Computed values

Within DFT-r2SCAN, SmCuO2 in R-3m is found to have a mass density of 6.20 g cm⁻³ and a decomposition energy ΔE_d (compound minus competing phases) of 35 meV/atom.
Within DFT-r2SCAN, a (010) slab of Ruddlesden-Popper strontium orthotitanate is found to have an E_vac − E_VBM of 4.10 eV.
Cl at an interstitial site (Cl(i)) in ordered In0.5GaAl0.5O3 in C2/c was studied in the study of a defect (r2SCAN, against HSE06's band edges), where its energy of formation of the defect with the Fermi energy at the gap centre, in the growth limit that favours it equals 5.36 eV and its interstitial E_f at E_F = E_g/2 (elemental chemical potential) equals 4.16 eV.
stannite copper zinc germanium sulfide was studied in HSE06 with spin-orbit coupling where it matters, averaged at 300 K, over all directions, where its average effective mass of holes with the HSE06 hybrid functional equals 0.82 m₀.
A (001) slab of CaPdCu in Imma was studied in DFT-r2SCAN, where its vacuum work function equals 3.14 eV.
Within the Bethe-Salpeter equation (on r2SCAN's bands), ordered Ba0.5Ca0.5Ga2O4 in Imm2 is found to have a BSE binding energy of the lowest singlet exciton of 0.453 eV, an energy of the first bright exciton relative to the lowest singlet exciton of 0.000 meV, an energy of the first non-dark singlet exciton relative to the lowest singlet of 0.000 meV, a first bright exciton's total oscillator strength of 0.81 per nm³ and a polarization-maximized oscillator strength of the lowest bright excitonic transition of 2.4 per nm³.
Within DFT-r2SCAN, ZrGeTe3 in Pnma is found to have a mass density of 5.40 g cm⁻³, a decomposition energy ΔE_d (compound minus competing phases) of 43 meV/atom and a cohesive energy of 3.91 eV per atom.
Within DFT-r2SCAN, Ga8BiAs7 in F-43m is found to have a heat of formation of -0.36 eV per atom.
Within DFT-r2SCAN, Hf4GaC2 in P6_3/mmc is found to have a volume per atom of 16.2 Å³/atom.
AlGeTe in R-3m was studied in r2SCAN+rVV10, where its theoretical minimum vertical gap between the valence and conduction bands equals 0.87 eV.
Within G0W0 with spin-orbit coupling, Ba3In2O6 in I4/mmm is found to have a theoretical energy gap of 2.48 eV. In experiments on Ba3In2O6 (I4/mmm), the band gap is 2.8 eV (tetragonal, powder).
MgSO4 in Cmcm was studied in DFT-r2SCAN, where its heat of formation equals -2.13 eV per atom. Measurements on MgSO4 (Cmcm) find a formation enthalpy of -1284.9 kJ/mol (298 K).